Zn3CdSn8 [Pm-3m] by r2SCAN -> energy of formation 0.15 eV/atom
NaIn2I2Cl [C2/c] by WC (remark: doubtful: it includes the strain energy of another functional's geometry) -> energy of mixing from NaIn2I3 and NaIn2Cl3 in the Immm structure -17.53 meV/atom
Hf2WC3 [P-3m1, no. 164] by LAK (remark: doubtful: it includes the strain energy of another functional's geometry) -> energy of formation -0.68 eV/atom
SnTiS2Se2 [P3m1] by PBEsol+DMFT -> computed band gap 0.26 eV
In3AlSbAs3 [Cm] by r2SCAN (remark: doubtful: the gap is so narrow that the bands may be inverted) -> mean electron mass 0.03 m_e
SrIrNiP2 [I-4m2, no. 119] by PBEsol+DMFT -> largest lasting moment of a d shell in the paramagnet 0.130 μB, largest instantaneous moment of a d shell 1.000 μB, mass enhancement of the quasiparticles 1.146
Y2GeO5 [Cmc21, no. 36] by PBEsol -> volume 13.2 Å³/atom; vs lab value: Y2GeO5 (C2/c): volume 14.09 Å³/atom (300 K, diffraction)
Na2La2SeS3 [Cm, no. 8] by r2SCAN0 (remark: doubtful: it includes the strain energy of another functional's geometry) -> energy of mixing from NaLaSe2 and NaLaS2 in the R-3m structure 3.314 meV/atom
CaC2-type SrC2, +1% equibiaxial strain in (100) by PBE0 -> computed band gap 3.64 eV
InGaSb2 [P3m1] by PBEsol -> elastic constant C44 19.98 GPa, Poisson's ratio (Hill average) 0.284, Vickers hardness (empirical estimate) 3.523 GPa, longitudinal speed of sound in a polycrystal 3.708 km/s, transverse speed of sound in a polycrystal 2.038 km/s, elastic Debye temperature 213.8 K
LaPdCuZn [R3m, no. 160], -3.6% biaxial (11-20) strain at constant perpendicular cell length by PET-OMat-S (machine-learned potential) -> lowest optical phonon at the zone centre (negative if imaginary) 95.83 cm⁻¹
ZrCu4Sn [F-43m, no. 216] by LDA+SOC -> density of states within about 0.2 eV of the Fermi level 0.911 states/eV per atom
La4O4BrClI2 [I4mm, no. 107] by MACE-MPA-0 (machine-learned potential) -> shear modulus (Hill average) 13.35 GPa, Young's modulus (Hill average) 31.19 GPa, highest zone-centre vibration of the computed cell 501.9 cm⁻¹, energy of mixing from La2O2ClI and La2O2BrI in the P4mm structure 5.966 meV/atom, Poisson's ratio (Hill average) 0.168, longitudinal speed of sound in a polycrystal 2.504 km/s
Be2CdSSe2 [Cmc21, no. 36] by PBE0 -> bulk modulus 73 GPa
Mg2CdHgSe4 [Pm], +1.5% biaxial strain in the (100) plane, other dimensions held by DD-RSH-CAM -> computed band gap 2.27 eV
Mg2CdHg2Te5 [R3m] by r2SCAN (remark: without LO-TO splitting) -> top optical phonon 268 cm-1
Sn2HfGeN4 [Cm], +1% uniaxial strain along [010] by r2SCAN -> volume 15.5 Å³/atom
Zn5S3Te2 [C2, no. 5] by r2SCAN -> volume 22.8 Å³/atom
PtPd2Ga [P4/mmm, no. 123] by PBEsol -> lowest optical phonon at the zone centre (negative if imaginary) 105.0 cm⁻¹
Sn5S2Se2Te [R3m, no. 160] by TM (remark: doubtful: it includes the strain energy of another functional's geometry) -> energy of formation -0.42 eV/atom
orthorhombic AgAlO2, -2.4% equibiaxial strain in (001) by PBEsol -> volume 12.2 Å³/atom; vs lab value: unstrained AgAlO2 (Pna21): volume 12.73 Å³/atom (diffraction)
Sn2PtS3Se3 [Cm, no. 8], +2% equibiaxial strain in (001) by LDA (remark: doubtful: it relaxed to a cell whose proportions differ from the given one's by over 8%) -> energy relative to the unstrained cell 5.841 meV/atom, mean in-plane stress, positive in tension 2.204 GPa
WPd3 [I4/mmm, no. 139], keeping the NbPd3 lattice by PET-OMat-S (machine-learned potential) (remark: without LO-TO splitting) -> top optical phonon 190 cm-1
CoB [Pnma, no. 62], +3% biaxial (010) strain at constant perpendicular cell length by r2SCAN+rVV10 -> density of states within about 0.2 eV of the Fermi level 0.269 states/eV per atom, energy relative to the unstrained cell 29.27 meV/atom, mean in-plane stress, positive in tension 19.21 GPa
AgCNS [Pnnm, no. 58], -1.5% equibiaxial strain in (001) by LDA -> volume 18.2 Å³/atom; vs lab value: unstrained AgCNS (Pnnm): volume 20.16 Å³/atom (diffraction)
BaCdBiF [P4/nmm, no. 129] by r2SCAN -> mean electron mass 0.18 m_e
Hg3ZnSe3Te [Pm, no. 6] by WC (remark: doubtful: it includes the strain energy of another functional's geometry) -> energy of formation -0.28 eV/atom
RhAu2Zn4 [I4/mmm, no. 139] by LAK (remark: doubtful: it includes the strain energy of another functional's geometry) -> energy of formation -0.28 eV/atom
ZrTiGe [I4/mmm, no. 139] by HSE12s (remark: without LO-TO splitting) -> top optical phonon 333 cm-1
zinc blende BP [F-43m, no. 216], +2% [110] uniaxial strain, lateral dimensions fixed by HSE06 -> computed smallest direct gap 4.135 eV, energy relative to the unstrained cell 5.769 meV/atom, uniaxial stress, positive in tension 7.995 GPa; vs lab value: BP (F-43m): smallest direct gap 4.25 eV (film, photo- and electroreflectance)
Al3B3P4As2 [P3m1, no. 156] by r2SCAN -> elastic constant C13 49.29 GPa, elastic constant C33 273.3 GPa, elastic constant C44 60.59 GPa, Poisson's ratio (Hill average) 0.223, Vickers hardness (empirical estimate) 10.78 GPa, longitudinal speed of sound in a polycrystal 7.906 km/s
Rb2Na2STe [P4mm, no. 99] by r2SCAN -> density 3.205 g/cm³, mean distance to the nearest neighbour 3.118 Å, lattice constant a 4.929 Å, lattice constant c 8.029 Å, mean distance from the Rb site to its first shell of neighbours 3.788 Å